Computed values

According to PBEsol, Cs₂Ti₂O₅ (C2/m) has a Debye temperature from elastic constants of 324.8 K.
At the HSE06 level, Cr₆O (P3̄1m) shows an E_f of 0.9 eV/atom.
According to LDA, Hg3Zn5S8 (P3m1) has a calculated lowest direct bandgap of 0.172 eV.
At the GW (G0W0 from r2SCAN) level, InGaAl2Sb4 (P-42m) shows a calculated lowest direct bandgap of 1.179 eV.
At the rSCAN level, NaPbIrH6 (P3m1) shows a hole effective mass mh* harmonically averaged over directions of 1.337 mₑ.
At the LDA level, NaAsS₂ (C2/c) shows a mean atomic volume of 20 Å^3/atom. In the lab, NaAsS2 (P21/c) shows a volume of 23.13 Å³/atom (diffraction).
According to HSE06+D3(BJ), TiSnTaSe6 (P3m1) (+2% biaxial strain in the (10-10) plane) has an electronic DOS in a window of about ±0.2 eV centered on the Fermi energy of 0.248 states/eV per atom, a strain energy per atom of 5.350 meV atom⁻¹ and a ⟨σ∥⟩ (tension positive) of 1.870 GPa.
According to PBEsol, PdSnTe (F4̄3m) has a mean atomic volume of 24 Å^3/atom.
According to MS2, rutile SnO₂ (P4₂/mnm) has a mean atomic volume of 12 Å^3/atom. Experimentally, SnO2 (P42/mnm) has a volume of 11.91 Å³/atom (diffraction).
According to LDA, Mg₃Te₂Se (Immm) has an E_f of -0.9 eV/atom.
At the r2SCAN level, NaCl-type CaTe shows a Γ-point frequency of the computational cell's topmost phonon branch of 167.3 cm⁻¹.
According to RS-DDH, LiZnCl₃ (Cmc2₁) has a calculated lowest direct bandgap of 7.157 eV.
At the HISS level, Nb₃C (Immm) shows an electronic DOS in a window of about ±0.2 eV centered on the Fermi energy of 0.393 states/eV per atom and an average band velocity magnitude at EF of 5.120 10⁵ m/s.
According to PBEsol, TaNbTi₂C₂ (P3m1) has an E_f of -0.6 eV/atom.
At the HSE06 level, Zr₈Sn₃Ge (P422) (remark: without LO-TO splitting) shows a top zone-centre optical mode of 258 cm⁻¹.
At the LDA level, Mg₂ZrO₄ (Pbam) (remark: doubtful: it includes the strain energy of another functional's geometry) shows an E_f of -3.3 eV/atom.
According to MACE-MPA-0 (machine-learned potential), Ba₂EuCaMg₂ (I4/mmm) (remark: not the ground state) has a bulk modulus B0 of 16 GPa.
At the HSE06 level, Mg₅Hg₂S₆Se (Imm2) shows a mean atomic volume of 24 Å^3/atom.
At the mBEEF level, HfTiB₄ (P6/mmm) shows a mean atomic volume of 9 Å^3/atom.
At the HSE06 level, PtBa (P6₃/mmc) shows a calculated E_gap of 0.0 eV.
At the Hartree-Fock level, CuAlSeS (Cc) shows a mean atomic volume of 23 Å^3/atom.
At the PBEsol level, CsRbV2N4 (F-43m) (+2% uniaxial strain along [110], other dimensions held) shows a calculated E_gap of 0.5 eV.
At the HSE06 level, Hf₂AlO (P6₃/mmc) (at the lattice parameters of Ti₂AlO) shows an electronic DOS in a window of about ±0.2 eV centered on the Fermi energy of 0.290 states/eV per atom.
At the r2SCAN level, ZrTaAlC (P6̄m2) shows an electronic DOS in a window of about ±0.2 eV centered on the Fermi energy of 0.365 states/eV per atom.
At the HSE06 level, B2 CoAl ((111) plane strained biaxially by +1%) shows a lowest ω_opt(Γ) (< 0 if imaginary) of 324.6 cm⁻¹.
According to PET-MAD-S 1.6 (machine-learned potential), ScPdCuSn (F-43m) has a bulk modulus B0 of 109 GPa.
According to r2SCAN, BaLaAuS₂Se (Cmcm) has a hole effective mass mh* harmonically averaged over directions of 0.658 mₑ.
At the PBEsol level, ZrRuAuZn (I-4m2) shows a lowest ω_opt(Γ) (< 0 if imaginary) of 117.8 cm⁻¹, a phonon-induced electrical resistivity parallel to the basal plane at 300 K of 37.17 μΩ-cm, a 300 K lattice-scattering resistivity along c of 6.791 μΩ-cm, a total EPC strength λ of 0.266 and an electronic mean free path at T = 300 K of 9.633 nm.
At the r2SCAN+D3(BJ) level, Zr₂SiAsTe₂ (P4̄m2) (ε_biax = +2.25% in the (001) plane, all other strains zero) shows a lowest ω_opt(Γ) (< 0 if imaginary) of 65.08 cm⁻¹.
According to r2SCAN+rVV10, SrCaRh₄Sn₄ (Cmmm) (+1.5% strain applied along the [001] axis) has an electronic DOS in a window of about ±0.2 eV centered on the Fermi energy of 0.394 states/eV per atom.
At the HSE06 level, Cd₄SnGeO₈ (C2/m) ((010) plane strained biaxially by +1.5%) shows a calculated lowest direct bandgap of 1.873 eV, a strain energy per atom of 4.032 meV atom⁻¹ and a ⟨σ∥⟩ (tension positive) of 3.240 GPa.
At the rev-vdW-DF2 level, Ga₂SeS (R3m) shows an E_f of -0.7 eV/atom.